Simulation summary

Within HSE06, KNa₂BiO₄ in P2/c is found to have a calculated Eg^dir of 2.90 eV and a calculated Eg^SOC of 2.85 eV. epsilon-bismuth oxide was studied in HSE06, where its calculated Eg^dir equals 3.27 eV and its calculated Eg^SOC equals 3.18 eV. Measurements on Bi2O3 (monoclinic alpha (JCPDS 71-2274), P21/c) find a band gap of 2.79 eV (powder, UV-vis diffuse reflectance). Measurements on Bi2O3 (β, tetragonal, P-421c) find a band gap of 2.58 eV. The (3 1 0) facet of Mn₄RuSiB₂ in I4/mcm was studied in r²SCAN, where its surface energy σ equals 2.32 J m-2. The neutral V_N defect in Li₅CoN₃ in C2/m (μ_N at the N-rich limit) was studied in r²SCAN, where its formation enthalpy equals 1.02 eV. Within HSE06 with spin-orbit coupling where it matters, averaged at 300 K, over all directions, polonium dioxide in Fm-3m is found to have an average effective mass of holes with the HSE06 hybrid functional of 1.07 m_e. Within r²SCAN, Cr2Mo3O12 in Pbcn is found to have a bulk modulus K of 60 GPa. Experimentally, Cr2Mo3O12 (monoclinic P2_1/a (alpha), P21/c) has a bulk modulus of 28.7 GPa (high-pressure synchrotron powder XRD). La₃AsS₃ in P2₁3 was studied in r²SCAN, where its E_form equals -2.32 eV per atom. Hf₆Sn₃C₄ in P-6m2 was studied in PBEsol, where its shear elastic modulus equals 97 GPa and its Young's modulus of elasticity equals 239 GPa. Within RPBE, the (0 0 1) facet of YPt₂Cu₆Au₄ in Immm is found to have an adsorption energy of intact CO₂ (RPBE) of -0.69 eV. The (1 0 0) facet of SrCa₂Ru₂O₇ in Cmc2₁ was studied in r²SCAN (remark: on (100), O next to Ca, H to O), where its energy of dissociatively adsorbed H₂O with adjacent fragments, using the r²SCAN functional equals -1.30 eV. Dy₅Mo(BO₃)₆ in P-1 was studied in r²SCAN, where its bulk modulus K equals 155 GPa. TiV₂N₃ in C2/m was studied in r²SCAN, where its magnetic moment per atom equals 0.00 μ_B/atom.